First-principles data

1. LiIrAl2 in Fm-3m: DFT-PBEsol elastic constant C44 112.5 GPa, Poisson's ratio (Hill average) 0.298, longitudinal speed of sound in a polycrystal 5.506 km/s, transverse speed of sound in a polycrystal 2.955 km/s, elastic Debye temperature 413.0 K
2. tetragonal B1 Li1 O4 Pb1 in I-4: DFT-PBEsol hole mass (harmonic mean over directions) 2.565 m_e, shear modulus (Hill average) 33.52 GPa, Young's modulus (Hill average) 87.84 GPa, elastic constant C11 134.2 GPa, elastic constant C12 50.03 GPa
3. rhombohedral BaTiO3 in R3m, -3% uniaxial strain along [0001]: DFT-PBE theoretical smallest direct gap 2.244 eV [expt.: unstrained BaTiO3 (tetragonal, P4mm): smallest direct gap 3.05 eV (single crystal, 298 K, from k^2 extrapolation, optical absorption edge)]
4. B2 RhAl in Pm-3m, at 4.5 GPa: DFT-PBEsol density of states within about 0.2 eV of the Fermi level 0.252 states/eV per atom, mean Fermi velocity 5.878 10⁵ m/s, Drude plasma energy (mean over directions) 4.957 eV, resistivity times mean free path, ρλ (mean over directions) 16.98 10⁻¹⁶ Ω m²
5. fluorite cadmium fluoride in Fm-3m: DFT-PBEsol elastic constant C44 21.69 GPa, Poisson's ratio (Hill average) 0.368, longitudinal speed of sound in a polycrystal 4.887 km/s, transverse speed of sound in a polycrystal 2.231 km/s, elastic Debye temperature 317.7 K [expt.: C44 21.8 GPa (cubic), Poisson's ratio 0.358 (fluorite, 295 K, Hill average of single-crystal constants, ultrasonic pulse), longitudinal speed of sound 4.829 km/s (fluorite, 295 K, Hill average of single-crystal constants, ultrasonic pulse), transverse speed of sound 2.274 km/s (fluorite, 295 K, Hill average of single-crystal constants, ultrasonic pulse), Debye temperature 328 K]
6. rock-salt CaO in Fm-3m, -1.5% uniaxial strain along [001]: rigid-ion Morse (force field) volume 13 Å³ per atom [expt.: unstrained CaO (Fm-3m): volume 13.92 Å³/atom (300 K, diffraction)]
7. hexagonal Sc2 Si1 in P6_3/mmc: DFT (r2SCAN) (remark: without LO-TO splitting) highest zone-center phonon frequency 327 cm⁻¹
8. monoclinic Mo2 Ta1 Ti1 in P2/m: DFT-PBEsol formation energy -0.1 eV per atom
9. cubic cobalt diselenide: DFT-PBEsol (remark: without LO-TO splitting) highest zone-center phonon frequency 266 cm⁻¹
10. tetragonal Al1 Ti1 W2 in P4/mmm: DFT (r2SCAN) (remark: without LO-TO splitting) highest zone-center phonon frequency 359 cm⁻¹
11. ceria (CeO2), +1.5% biaxial strain parallel to (001): mBJ theoretical band gap 1.9 eV [expt.: unstrained CeO2 (fluorite, Fm-3m): band gap 3.2 eV (single crystal, UV-visible absorption)]
12. rock-salt HfN in Fm-3m: DFT-PBEsol elastic constant C44 123.2 GPa, Poisson's ratio (Hill average) 0.257, longitudinal speed of sound in a polycrystal 6.073 km/s, transverse speed of sound in a polycrystal 3.473 km/s, elastic Debye temperature 511.7 K [expt.: C44 150 GPa (rock salt), Poisson's ratio 0.25 (cubic), Debye temperature 291 K (NaCl type, 298 K, diffraction, X-ray Debye-Waller factors)]
13. tetragonal Al1 Ru2 Ti1 in P4/mmm: DFT (r2SCAN) density 8.285 g/cm³, mean distance to the nearest neighbour 2.617 Å, lattice constant a 3.035 Å, lattice constant c 6.025 Å, mean distance from the Al site to its 8 nearest neighbours 2.611 Å
14. In2AlN3 in P-3m1: DFT-PBEsol shear modulus (Hill average) 117.8 GPa, Young's modulus (Hill average) 295.6 GPa, elastic constant C11 366.0 GPa, elastic constant C12 134.5 GPa, elastic constant C13 96.64 GPa
15. gamma-molybdenum monocarbide in P-6m2, ε_[11-20] = +1.5%, uniaxial: DFT-PBEsol volume 10 Å³ per atom
16. zinc-blende aluminum phosphide in F-43m, +1.2% biaxial strain parallel to (001): PET-MAD-S 1.6 (machine-learned potential) volume 21 Å³ per atom
17. tetragonal Cd3 S1 Te2 in I-4m2: PET-OMAD-S (machine-learned potential) formation energy -0.4 eV per atom
18. tetragonal Ir1 Nb1 Ru2 in P4/mmm: PET-MAD-S 1.6 (machine-learned potential) (remark: without LO-TO splitting) highest zone-center phonon frequency 197 cm⁻¹
19. niobium indium carbide MAX phase in P6_3/mmc: DFT-PBE formation energy -0.5 eV per atom
20. tetragonal Hf1 O8 Si2 Zr1 in I-4m2: PET-MAD-S 1.6+D3(BJ) (machine-learned potential) mean lattice thermal conductivity at 300 K 18.31 W/(m K), lattice thermal conductivity across the c axis at 300 K 16.00 W/(m K), lattice thermal conductivity along the c axis at 300 K 22.93 W/(m K), mean lattice thermal conductivity at 300 K with a single isotope of each element 18.49 W/(m K)
21. rhombohedral N3 Sn1 in R-3m: DFT (LDA) volume 11 Å³ per atom
22. nickeline (nickel arsenide) in P6_3/mmc: DFT (r2SCAN) volume 14 Å³ per atom [expt.: volume 14.07 Å³/atom (diffraction)]
23. CuAu-ordered GaAlN2 in P-4m2: DFT-PBEsol shear modulus (Hill average) 111.2 GPa, Young's modulus (Hill average) 280.6 GPa, elastic constant C11 383.3 GPa, elastic constant C12 53.25 GPa, elastic constant C13 153.9 GPa
24. trigonal C1 Hf1 N1 Ti1 in P3m1: revPBE density of states within about 0.2 eV of the Fermi level 0.385 states/eV per atom, mean Fermi velocity 4.112 10⁵ m/s